SrTiO$_3$ (strontium titanium trioxide) in R3m, rhombohedral | PBE+U | calculated E$_{gap}$ 2.19 eV; vs experimental value: SrTiO3 (Pm-3m): band gap 3.2 eV (powder, photoelectrochemical photocurrent spectrum)
kyawthuite (bismuth antimonate) in C2/c, monoclinic | SCAN | calculated E$_{gap}$ 3.15 eV